First-principles data

As measured, Mo0.25W0.75S2 (alloy, P63/mmc) has an optical gap of 1.9 eV (1 layer, reflectance contrast at room temperature). With rev-vdW-DF2, we obtain for hexagonal W3MoS8 (P-6m2, #187) ((0001) plane strained biaxially by -2.25%, remaining dimensions unchanged) a calculated minimum direct band gap of 1.787 eV.
Calculations on hexagonal InBeAs (P63/mmc, #194) (same cell size and shape as LiBeAs) with DFT (PBEsol) yield a density of states within about 0.2 eV of the Fermi energy of 0.373 states/eV per atom.
With DFT (PBE), we obtain for SbGa2P2As (Imm2) (-1% biaxial strain in the (100) plane) a longest P–neighbour distance in the first coordination sphere of 2.379 Å and a lattice strain perpendicular to the (100) planes of 0.456 %.
Calculations on trigonal K3NaCr2O8 (P-3m1, #164) with DFT (PBE) (remark: doubtful) yield an electron effective mass m* of 5.18 m₀.
With DFT-LDA, we obtain for CuAu-ordered GaAlAs2 (P-4m2, #115) ((001) biaxial strain, ε = -1%) (remark: without LO-TO splitting) a maximum zone-center phonon frequency (no LO-TO splitting) of 382 cm^-1.
Calculations on AgInCuSn (Pm) (at 2 GPa) with DFT (PBE) yield a longest Sn–neighbour distance in the first coordination sphere of 3.295 Å and a relative volume variation of -3.172 %.
Calculations on orthorhombic MgSiN2 (Pna21, #33) ((010) biaxial strain, ε = +2%) with DFT (PBEsol) yield a longest Mg–neighbour distance in the first coordination sphere of 2.148 Å and a lattice strain perpendicular to the (010) planes of -1.614 %.
Calculations on glaserite-type K3NaSe2O8 (P-3m1, #164) (+1.5% strain applied along the [1-100] axis) with r2SCAN meta-GGA yield a lowest optical phonon frequency at Γ (imaginary shown as negative) of 35.06 cm^-1, a mean high-frequency relative permittivity of 2.420 and a polarization-averaged long-wavelength refractive index of 1.556.
With DFT (PBEsol), we obtain for In2AlAsSb2 (P3m1) a volume per atom of 30.5 Å³/atom.
Calculations on rhombohedral InScZnO4 (R3m, #160) ((11-20) biaxial strain, ε = -1.6%) with DFT (PBEsol) yield an E_strain of 4.303 meV/atom and an average in-plane stress (σxx + σyy)/2 (tensile > 0) of -3.196 GPa.
Calculations on FeZnC2O6 (P-1) with PBE+U yield a calculated band gap on the k-point mesh, which may exceed the true gap (0 if below 0.1 eV) of 3.55 eV.
Calculations on cubic RbGeI3 (Pm-3m, #221) (same cell size and shape as CsGeI3) with HSE06@PBE yield a calculated electronic band gap of 0.91 eV.
With PET-MAD-S 1.6 (machine-learned potential), we obtain for orthorhombic In3P2As (Imm2, #44) a bulk elastic modulus of 62 GPa.
In the lab, Ba2BiTaO6 (R-3) shows a band gap of 3.2 eV (film, 40 nm, optical absorption). With DFT (PBEsol), we obtain for rhombohedral Ba2BiTaO6 (+2% strain applied along the [0001] axis) a calculated minimum direct band gap of 2.539 eV.
Experimentally, SiC (phase not stated) has a formation enthalpy of -65.3 kJ/mol (298 K, marked uncertain). With DFT-LDA, we obtain for wurtzite SiC (wurtzite input cell) a ΔEf of -0.27 eV/atom.
Calculations on a two-dimensional crystal of Mo2Zr2Se3Te5 with DFT (PBE) yield a density of states within about 0.2 eV of the Fermi energy of 0.678 states/eV per atom.